First-principles data

GGA-PBEsol gives Al12MoNb2 (#8) (uniaxially strained by +1% along [010], zero transverse strain) a DOS near EF (about ±0.4 eV) of 0.459 states/eV per atom, an E_strain of 0.975 meV atom⁻¹ and a uniaxial stress (tension positive) of 2.077 GPa.

OFR2 gives Cr2O (#60) (with the lattice vectors of Cr2N) a DOS near EF (about ±0.4 eV) of 1.131 states/eV per atom.

r²SCAN predicts that In5BP6 (#12) (under 10 GPa) has a DOS near EF (about ±0.4 eV) of 0.293 states/eV per atom.

v2-sregTM predicts that Sn2AuPt9 (#123) (under biaxial strain of +3% in the (001) plane, other dimensions fixed) has a DOS near EF (about ±0.4 eV) of 0.850 states/eV per atom.

GGA-PBEsol gives Ta6ZrC7 (#12) ((001) biaxial strain, ε = +3%) a DOS near EF (about ±0.4 eV) of 0.314 states/eV per atom, an E_strain of 38.62 meV atom⁻¹ and an average in-plane normal stress (+ tensile, − compressive) of 17.68 GPa.

r²SCAN gives Zn2Ca3Sr3 (#10) a DOS near EF (about ±0.4 eV) of 0.923 states/eV per atom and a total energy with respect to the Pmma-ordered phase of -1.573 meV atom⁻¹.

vdW-DF gives SnReTeS2Se (#8) ((010) biaxial strain, ε = -3%) a DOS near EF (about ±0.4 eV) of 0.407 states/eV per atom.

DFT-LDA gives TaNb2Co2Al7 (Cm) (+0.75% uniaxial strain along [010]) a DOS near EF (about ±0.4 eV) of 0.673 states/eV per atom.

BLYP gives CuMoNbTi (#47) a DOS near EF (about ±0.4 eV) of 0.882 states/eV per atom.

r²SCAN predicts that NiSiP2 (#46) has a DOS near EF (about ±0.4 eV) of 0.461 states/eV per atom.

GGA-PBEsol gives Pd4Pt3Ge4 (#156) (with the lattice vectors of Pt3Ni4Ge4) a DOS near EF (about ±0.4 eV) of 0.349 states/eV per atom.

GGA-PBEsol predicts that Mn2Ni2PdCu (I4/mmm) (I4/mmm order with 67% unlike pairs) has a DOS near EF (about ±0.4 eV) of 0.636 states/eV per atom, a spin polarisation near the Fermi level of -0.38 % and a highest spin moment of any atom of 3.473 μB.

DFT-LDA predicts that Ni4YB (#191) ((0001) biaxial strain, ε = +1%) has a DOS near EF (about ±0.4 eV) of 0.607 states/eV per atom.

r²SCAN predicts that BiSc2Sb (#187) has a DOS near EF (about ±0.4 eV) of 0.219 states/eV per atom and a ΔE relative to the P3m1 ordered structure (25% unlike pairs) of 0.119 meV atom⁻¹.

MS-PBEl gives In2ZrHf3C2 (#164) a DOS near EF (about ±0.4 eV) of 0.289 states/eV per atom.

r²SCAN predicts that Pb3ZnLa5 (#193) ((0001) biaxial strain, ε = -1.6%) has a DOS near EF (about ±0.4 eV) of 1.022 states/eV per atom, an E_strain of 6.029 meV atom⁻¹ and an average in-plane normal stress (+ tensile, − compressive) of -1.835 GPa.

GGA-PBEsol predicts that PtCo4 (#87) (parallel spin alignment) has a DOS near EF (about ±0.4 eV) of 1.179 states/eV per atom, a spin polarisation near the Fermi level of -52.31 % and a highest spin moment of any atom of 1.637 μB.

r²SCAN predicts that In3Y6O2 (#139) (under biaxial strain of +2.4% in the (001) plane, other dimensions fixed) has a DOS near EF (about ±0.4 eV) of 0.479 states/eV per atom, an E_strain of 13.63 meV atom⁻¹ and an average in-plane normal stress (+ tensile, − compressive) of 3.510 GPa.

r²SCAN predicts that Mn3Sn2 (Pnma) (-2.25% biaxial strain in the (001) plane) has a DOS near EF (about ±0.4 eV) of 0.657 states/eV per atom, a spin polarisation near the Fermi level of -27.33 % and a highest spin moment of any atom of 3.178 μB. Measurements on unstrained Mn3Sn2 (Pnma) find an ordered moment of 3 μB (powder, for Mn, neutron diffraction at low temperature).

r²SCAN gives FeCuSr2O3Se (#129) (with the lattice vectors of Ca2CuFeO3Se) a DOS near EF (about ±0.4 eV) of 0.191 states/eV per atom, a spin polarisation near the Fermi level of -71.78 % and a highest spin moment of any atom of 3.831 μB. When unstrained FeCuSr2O3Se (P4/nmm) is measured, the ordered moment is 4.07 μB (for Fe, 1.5 K, neutron powder diffraction).

r2SCAN+rVV10 predicts that Sn4TeS7 (R3m) (on the lattice of Mo4TeS7) has a DOS near EF (about ±0.4 eV) of 0.376 states/eV per atom.

HISS predicts that SrCd6Zn4 (P-6m2) has a DOS near EF (about ±0.4 eV) of 0.246 states/eV per atom.

GGA-PBEsol gives SnPtCa (#198) a DOS near EF (about ±0.4 eV) of 0.553 states/eV per atom.

vdW-DF2 gives Pt3VSe4Te4 (#156) (ferromagnetic) a DOS near EF (about ±0.4 eV) of 0.450 states/eV per atom, a spin polarisation near the Fermi level of 39.06 % and a highest spin moment of any atom of 1.809 μB.